First-principles data

r2SCAN+rVV10 run on antifluorite dimagnesium stannide finished: calculated bandgap = 0.20 eV [expt.: band gap = 0.36 eV (indirect)]
vdW-DF2 run on cubanite (CuFe2S3) (No. 62) finished: mean atomic volume = 19.9 A^3/atom [expt.: volume = 18.65 Å³/atom (diffraction)]
vdW-DF-cx, Reuss's bound, as under hydrostatic pressure run on 1T-vanadium(IV) selenide (No. 164) finished: bulk modulus = 38 GPa [expt.: bulk modulus = 46.5 GPa (1T trigonal, 300 K, high-pressure powder x-ray diffraction)]
r2SCAN0 run on Li2SO4·H2O (P21) finished: ΔEf = -1.79 eV per atom [expt.: formation enthalpy = -1736 kJ/mol for Li2SO4(H2O) (298.15 K)]
PBE0 run on spinel ZnGa2O4 (Fd-3m) finished: clamped-ion dielectric permittivity ε(∞) = 3.64 [expt.: electronic permittivity = 3.78 (single crystal, infrared ellipsometry)]
optB86b-vdW run on quartz-type germanium(IV) oxide finished: ΔEf = -1.71 eV per atom [expt.: formation enthalpy = -550 kJ/mol (298 K, thermochemical tables)]
BEEF-vdW run on Re2C (P63/mmc) finished: ΔEf = -0.03 eV per atom
PBE+D3 run on orthorhombic ScSI (No. 59) finished: ΔEf = -1.68 eV per atom
HSE06+D3 run on NaH (Fm-3m) finished: ΔEf = -0.31 eV per atom [expt.: formation enthalpy = -13.7 kcal/mol (rock-salt, 298 K)]
BLYP run on cubic thallium manganese trichloride finished: bulk modulus = 30 GPa
r2SCAN0 run on PbFCl-type barium chlorofluoride finished: calculated minimum direct band gap = 7.88 eV
r2SCAN run on altaite (lead monotelluride), geometry optimized at the r²SCAN-D4 level (remark: of the electrons alone, at long wavelengths) finished: refraction index = 4.82, birefringence Δn = 0.000 [expt.: refractive index = 5.48 (at 18520 nm)]
vdW-DF2 run on demicheleite-(Cl) (bismuth thiochloride) finished: ΔEf = -0.80 eV per atom [expt.: formation enthalpy = -207.5 kJ/mol, or -0.7169 eV/atom (powder, 298 K, decomposition pressure measurements)]
B3LYP run on pyrite-type silicon diarsenide (No. 205) finished: lattice constant a = 6.149 Å [expt.: a = 6.023 Å (diffraction)]
r2SCAN+rVV10 run on PrNi (Cmcm) finished: lattice constant a = 3.831 Å, unit cell dimension b = 10.598 Å, c-axis lattice parameter = 4.305 Å [expt.: a = 3.831, b = 10.543, c = 4.369 Å (diffraction, on the paper's own axes)]
r2SCAN0 run on Fe2B2O5 (P-1), on the r2SCAN+U structure finished: calculated bandgap = 4.57 eV [expt.: band gap = 3.6 eV (absorption edge from diffuse reflectance)]
PET-OMat (a learned potential that was trained on PBE), at its own relaxed structure and not DFT's run on rhombohedral scandium trichloride (ScCl3) (No. 148) finished: ΔEf = -2.12 eV per atom [expt.: formation enthalpy = -221 kcal/mol (298 K, critical evaluation of experiments)]
MS2 run on orthorhombic Sr2Co2O5 (No. 46) finished: ΔEf = -1.94 eV per atom
RPBE run on orthorhombic sodium ferrite (NaFeO2) (No. 33) finished: ΔEf = -1.45 eV per atom [expt.: formation enthalpy = -698.3 kJ/mol (orthorhombic, 298 K)]
HSE06 run on monoclinic Ba2V4Te3O18 (No. 15), structure relaxed at the r²SCAN level finished: calculated bandgap = 4.20 eV
r2SCAN run on PbCrO4 (P21/c) finished: lattice constant a = 6.799 Å, unit cell dimension b = 7.435 Å, c-axis lattice parameter = 8.736 Å, lattice parameter β = 127.11 deg [expt.: b = 7.406 Å (4.5 K, time-of-flight neutron powder diffraction, on the paper's own axes)]
r2SCAN+rVV10 run on orthorhombic yttrium barium cuprate (Ba2YCu3O7) (No. 47) finished: aggregate shear modulus = 68.5 GPa, aggregate Young's modulus = 176 GPa, aggregate Poisson's ratio = 0.282, elastic stiffness constant C11 = 247 GPa, elastic stiffness constant C12 = 131 GPa, elastic stiffness constant C13 = 72.8 GPa [expt.: shear modulus = 63.09 GPa (powder, 0 K, ultrasonic pulse-echo), Young's modulus = 189 GPa (orthorhombic, 300 K, TSMG-textured, AFM force spectroscopy), Poisson's ratio = 0.26 (nominal oxygen content)]
BEEF-vdW run on sylvanite (AgAuTe4) finished: mean atomic volume = 30.9 A^3/atom [expt.: volume = 27.76 Å³/atom (diffraction)]
revPBE run on cadmium ferrite (CdFe2O4) (remark: in its own antiferromagnetic order) finished: net magnetic moment μ = 0.00 μ_B/atom
r2SCAN0 run on RbPb2Cl5 (P21/c) finished: lattice constant a = 8.996 Å, unit cell dimension b = 8.062 Å, c-axis lattice parameter = 12.600 Å, lattice parameter β = 90.18 deg
HSEsol run on rock-salt NaF (Fm-3m) finished: Γ-point TO mode frequency = 251 cm⁻¹ [expt.: zone-centre TO phonon = 239 cm⁻¹ (table mostly at 300 K)]
revPBE run on rutile NiF2 (P42/mnm) finished: elastic stiffness constant C33 = 180 GPa, elastic stiffness constant C44 = 38.0 GPa, elastic stiffness constant C66 = 76.6 GPa [expt.: C33 = 220.8 GPa (300 K, ultrasonic pulse superposition), C44 = 46.5 GPa (300 K, ultrasonic pulse superposition), C66 = 99.4 GPa (300 K, ultrasonic pulse superposition)]
r2SCAN run on Li2B4O7 (I41cd), on the r2SCAN+rVV10 structure finished: clamped-ion dielectric permittivity ε(∞) = 2.56
LAK run on columbium (Nb) finished: lattice constant a = 3.360 Å [expt.: a = 3.3 Å (body-centred cubic, 300 K, X-ray diffraction)]
revPBE+D3 run on zinc monoxide (ZnO) finished: ω_max(Γ) with LO-TO splitting = 538 cm⁻¹ [expt.: zone-centre LO phonon = 574 cm⁻¹ (wurtzite, A1, bulk sample, Raman spectroscopy)]
revTPSS run on monoclinic K3Nb2AsSe11 (No. 9) finished: ΔEf = -0.78 eV per atom
r2SCAN+rVV10 run on dhcp lanthanum metal finished: lattice constant a = 3.739 Å, c-axis lattice parameter = 11.895 Å [expt.: a = 3.77, c = 12.16 Å (α, hexagonal, 293 K)]